First-principles data

Compound	Symmetry	Theory	Remark	Result	experimental value
ordered In₀.₂₅Al₀.₅Ga₀.₂₅Te₀.₂₅Se₀.₇₅	Cm, monoclinic	HSE06+D3(BJ)	doubtful	mean electron effective mass 0.34 electron masses	-
MgO	P42/mnm	r2SCAN	-	density 2.711 g/cm³; mean distance to the nearest neighbour 1.951 Å; lattice constant a 5.498 Å; lattice constant c 3.267 Å; mean distance from O to its 4 nearest neighbours 1.973 Å	MgO (periclase, Fm-3m): density 3.58 g/cm³ (298 K)
ordered ZnS₀.₇₅Te₀.₂₅	R3m, rhombohedral	r2SCAN	-	formation energy -0.8 eV per atom	-
Ba₃SrNb₂O₉	P-3m1, trigonal	r2SCAN+D3(BJ)	-	volume 15 Å³ per atom	Ba3SrNb2O9 (P63/mmc): volume 16.33 Å³/atom (diffraction)